DFT-PBE gives the (11-20) surface of ferroelectric LiNbO3 (R3c) (5.1 Å film) (remark: doubtful: it includes the strain energy of another functional's geometry) a specific surface energy of 0.86 J m-2.

Experiment gives WO3 (monoclinic, P21/c) a formation enthalpy of -2.184 eV/atom (298 K). RPBE gives tetragonal tungsten trioxide (P4/nmm, tetragonal) a formation enthalpy of -2.08 eV/atom.

revPBE+D3(BJ) predicts that AgSe (F4̄3m, cubic) has a DOS within ~0.2 eV of E_F of 0.950 states/eV per atom and an average electron speed at the Fermi level of 4.743 10⁵ m/s.

DFT (LDA) gives a two-dimensional structure of MoSeTe (P6₃mc, hexagonal) (2-layer-thick film) (remark: doubtful) an E_vac − E_VBM of 5.74 eV.

r²SCAN+SOC predicts that hafnium substituting for yttrium in YRu₂Si₂ (I4/mmm, tetragonal) (1 of 5 replaced) (remark: doubtful: it includes the strain energy of another functional's geometry) has a substitution energy E_sub of 1.09 eV.

DFT-PBE predicts that the (101̄0) facet of Pd₃CuSn₄ (P3̄m1, trigonal) (10.7 Å thick layer) has a work function Φ of 4.22 eV.

As measured, GaP (F-43m) has a bulk modulus of 88.7 GPa (zincblende). DFT-PBE predicts that zinc blende gallium phosphide (F4̄3m, cubic) has a bulk modulus B of 79 GPa.

DFT (LDA) gives NiClI (R3m) a V/N of 22.3 Å³ per atom.

DFT-PBEsol predicts that the (001) facet of marcasite iron ditelluride (7.7 Å thick layer) (remark: doubtful) has a DOS within ~0.2 eV of E_F of 0.901 states/eV per atom.

DFT-PBE gives the (112̄0) facet of Si₂CGe (P3m1, trigonal) (6.8 Å thick layer) an E_vac − E_VBM of 4.44 eV.

DFT-PBE gives the (111) surface of Al2Ti (Fm-3m) (7.1 Å film) (remark: doubtful: the cells may differ in a second way, such as a distortion that only some of them made, so their differences needn't come from the stated change) a DOS within ~0.2 eV of E_F of 1.041 states/eV per atom.

DFT-PBEsol gives Al3GaAs2N2 (Fmm2) a DOS within ~0.4 eV of E_F of 0.162 states/eV per atom and an energy of mixing ΔE_mix (reference states: Ga₂AsN and Al₂AsN, both in space group P4̄m2) of -2.963 meV per atom.

rev-vdW-DF2 predicts that a neutral missing selenium atom (next to 3 Pt) in ZrPtS₂Se₂ (P3m1, trigonal) (24 atoms/cell) has a DOS within ~0.4 eV of E_F of 0.279 states/eV per atom.

DFT-PBE gives oxygen substituting for phosphorus in 2H-aluminum phosphide (1 of 18 replaced) (remark: doubtful) a total magnetization of the cell of 0.254 Bohr magnetons and a maximum local spin moment of 0.008 Bohr magnetons.

In experiments on TiO2 (anatase, I41/amd), the ionisation energy is 7.3 eV (valence band maximum relative to vacuum). DFT-r2SCAN predicts that the (110) facet of anatase titanium dioxide (I4₁/amd, tetragonal) (6.7 Å thick layer) has an E_vac − E_VBM of 6.81 eV.

When MnSi (P213) is measured, the volume is 11.82 Å³/atom (diffraction). PET-OMat-S (machine-learned potential) predicts that B20 manganese monosilicide has a V/N of 11.6 Å³ per atom.

As measured, bulk InN (P63mc) has a band gap of 0.7 eV (300 K, direct). HSEsol predicts that the (112̄0) facet of wurtzite indium nitride (5.4 Å thick layer) has a computed min. direct gap of 1.163 eV.

TPSS gives the (001) facet of BiS₂ (bismuth disulfide) (C2/m, monoclinic) (22.0 Å thick layer) an E_vac − E_CBM of 3.69 eV.

DFT-PBEsol predicts that a neutral hydrogen interstitial in t-selenium (27 atoms/cell) has a largest displacement magnitude among host-lattice atoms of 0.321 Å.

DFT-PBEsol gives a neutral Ta vacancy in ferroelectric LiTaO3 (R3c) (40-atom cell, from the pure elements) (remark: doubtful: it includes the strain energy of another functional's geometry) a ΔE_f of 18.71 eV.

DFT-PBEsol gives molybdenum substituting for tantalum in C15 TaV₂ (Fd3̄m, cubic) (1 of 8 replaced) a substitution energy E_sub of 0.08 eV.

DFT-PBEsol gives ZrWN2 (P-6m2) a formation enthalpy of -0.93 eV/atom.

DFT-PBEsol gives the (0001) facet of Ag (silver) (R3̄m, rhombohedral) (7.3 Å thick layer) (remark: doubtful) a DOS within ~0.2 eV of E_F of 0.309 states/eV per atom.

PBE+D3(BJ) predicts that the (001) facet of Ag₂CuAl₂ (C2/m, monoclinic) (13.9 Å thick layer) (remark: doubtful: it includes the strain energy of another functional's geometry) has a specific surface energy of 1.52 J m-2.

Experiment gives bulk SiO2 (P42/mnm) an optical gap of 8.75 eV (single crystal, 290 K, optical absorption threshold). HSE06@PBE gives the (100) facet of alpha-cristobalite silica (4.9 Å thick layer) a computed min. direct gap of 7.776 eV.

DFT-PBEsol predicts that TiSi₃C₄ (P4̄3m, cubic) has a bulk modulus B of 204 GPa.

vdW-DF-C09 predicts that the (110) facet of CoAuAgGa (P4mm, tetragonal) (4.1 Å thick layer) (remark: doubtful: it includes the strain energy of another functional's geometry) has a specific surface energy of 1.61 J m-2.

DFT (LDA) gives the (001) surface of ZnBi (Pbca) (4.1 Å film) a specific surface energy of 0.41 J m-2.

PET-OMAD-S+D3(BJ) (machine-learned potential) gives a two-dimensional structure of SnGeBi₄Se₈ (Cm, monoclinic) (1L nanosheet) a formation enthalpy of -0.28 eV/atom.

When Co (Fm-3m) is measured, the saturation moment per atom is 1.7 μB (fcc, bulk phase value). optB88-vdW predicts that Co (Fm-3m) has a magnetic moment of 1.60 μ_B/atom.

DFT-HSE06 predicts that CdZnSnGeO6 (R3) has a computed widest band gap in the vicinity of the Fermi level of 3.108 eV and a computed ε(lowest unoccupied) − ε(highest occupied) of 3.108 eV.

DFT-PBEsol predicts that a two-dimensional structure of ZrSnS₂TeSe (remark: doubtful) has a work function Φ of 5.51 eV.